Calculated properties

crystal & space group & case & theory & remark & result & measured \\
\hline
ZrSiO$_{4}$ & #31 & - & DFT-PBEsol & - & mass density 4.944 g/cm³; average nearest-neighbor distance ⟨d$_{NN}$⟩ 1.863 Å; unit cell dimension a 2.998 Å; cell parameter along the b axis 9.199 Å; c lattice constant 4.464 Å; mean distance d$_{avg}$ of the 6 nearest atoms from the Zr site 2.067 Å & ZrSiO4 (zircon, I41/amd): density 4.56 g/cm³ (theoretical density) \\
Ti$_{3}$Cu$_{2}$Al$_{2}$ intermetallic & #107 & biaxially strained by -4.5% in the (001) plane & DFT-PBEsol & - & calculated bandgap 0.00 eV & - \\
ordered Hf$_{0.25}$Zr$_{0.75}$O$_{2}$ & #111 & - & DFT-r2SCAN & doubtful & hole conductivity effective mass (directional harmonic mean) 1.582 m_e & - \\
ordered In$_{0.5}$Ga$_{0.5}$P & #39 & - & DFT-PBE & - & formation energy -0.31 eV per atom & - \\
ordered Cd$_{0.25}$Hg$_{0.75}$S & #156 & - & PET-OMat-S (machine-learned potential) & - & formation energy -0.25 eV per atom & - \\
Mn$_{3}$Pd$_{2}$Ni$_{2}$ intermetallic & #160 & - & MACE-MPA-0 (machine-learned potential) & not the ground state & elastic stiffness c44 68.88 GPa & - \\
simple cubic Ge & #221 & - & MACE-MPA-0 (machine-learned potential) & - & G$_{VRH}$ 27.48 GPa; VRH Young's modulus 71.99 GPa; elastic stiffness c11 150.3 GPa; elastic stiffness c12 19.48 GPa; elastic stiffness c44 13.99 GPa; Poisson's ratio from the Hill-averaged bulk and shear moduli 0.310 & Ge (Fd-3m): shear modulus 56.4 GPa (treated as isotropic solid), Young's modulus 128 GPa, Poisson's ratio 0.27 (298 K) \\
GeSe2 & Fdd2 & +2.25% biaxial strain in the (001) plane, other dimensions held & SevenNet-0 (machine-learned potential) & doubtful: it relaxed to a cell whose proportions differ from the given one's by over 8% & total energy per atom referenced to zero strain 2.319 meV atom⁻¹; mean in-plane stress σ$_{∥}$ (positive = tensile) 0.448 GPa & - \\
tantalum tungsten carbide Ta$_{3}$W$_{3}$C$_{4}$ & #156 & - & DFT-PBEsol & doubtful: it includes the strain energy of another functional's geometry & formation energy -0.28 eV per atom & - \\
zincblende GaN & #216 & biaxially strained by +1% in the (110) plane & PET-OMAD-S (machine-learned potential) & - & cell volume per atom 11.5 Å3/atom & unstrained GaN (P63mc): volume 11.52 Å³/atom (diffraction) \\
In3Al2GaSe6 & - & sheet, on the lattice of In3Al2GaS6 & DFT-PBEsol & doubtful & E$_{vac}$ − E$_{CBM}$ 4.19 eV & - \\
KNaGeF6 & F-43m & - & DFT-PBEsol & - & G$_{VRH}$ 18.90 GPa; VRH Young's modulus 48.17 GPa; elastic stiffness c11 72.06 GPa; elastic stiffness c12 17.37 GPa; elastic stiffness c44 14.70 GPa & - \\
TiSiO$_{4}$ & #164 & - & DFT-PBE & - & formation energy -2.78 eV per atom & - \\
tantalum carbide TaC & #216 & shear strain of +2.25% between the [001] and [110] directions & DFT-PBEsol & - & average nearest-neighbor distance ⟨d$_{NN}$⟩ 2.069 Å; shortest C–neighbor distance in the first coordination shell 2.069 Å; maximum distance from C to its first-shell neighbors 2.080 Å & - \\
Ga$_{3}$Al$_{2}$As$_{4}$Bi & #160 & - & PET-OMat-S (machine-learned potential) & - & cell volume per atom 25.5 Å3/atom & - \\
TiNbCu$_{3}$ intermetallic & #107 & - & PET-OMat-S (machine-learned potential) & - & elastic stiffness c44 74.05 GPa; Poisson's ratio from the Hill-averaged bulk and shear moduli 0.379 & - \\
Hf$_{2}$ZrSSe$_{5}$ & #156 & biaxially strained by -1.6% in the (0001) plane & PBE+D3(BJ) & without LO-TO splitting & highest Γ-point phonon frequency 323 cm-1 & - \\
Janus SnSSe & P3m1 & - & PBE+D3(BJ) & - & cell volume per atom 24.0 Å3/atom & - \\
nickel cadmium oxide NiCdO$_{4}$ & #38 & P = 10 GPa & PBE+D3(BJ) & - & maximum distance from O to its first-shell neighbors 2.476 Å; volumetric change -6.224 % & - \\
Lu$_{2}$Si$_{2}$O$_{7}$ & #12 & uniaxial strain ∥ [100]: +1.2% & PBE0@PBE & - & calculated bandgap 7.37 eV & unstrained Lu2Si2O7 (C2/m): optical gap 7.15 eV (10 K, exciton peak in synchrotron VUV luminescence excitation) \\
ordered W$_{0.5}$Mo$_{0.5}$Se$_{0.75}$S$_{0.25}$Te & - & 2D form, biaxial strain ε$_{∥}$ = +1.5% & DFT-r2SCAN & doubtful & E$_{vac}$ − E$_{CBM}$ 4.55 eV & - \\
Li$_{2}$Cd$_{2}$NP & #160 & shear strain of +3% between the [0001] and [11-20] directions & DFT-PBEsol & - & average nearest-neighbor distance ⟨d$_{NN}$⟩ 2.314 Å; shortest Cd–neighbor distance in the first coordination shell 2.301 Å; maximum distance from Cd to its first-shell neighbors 2.827 Å & - \\
lithium bismuth oxide LiBiO$_{3}$ & #148 & - & optB88-vdW & - & calculated bandgap 0.70 eV & LiBiO3 (Pccn): band gap 1.63 eV \\
Mg2ZrGeO6 & R3 & - & DFT-PBE & - & cell volume per atom 10.9 Å3/atom & - \\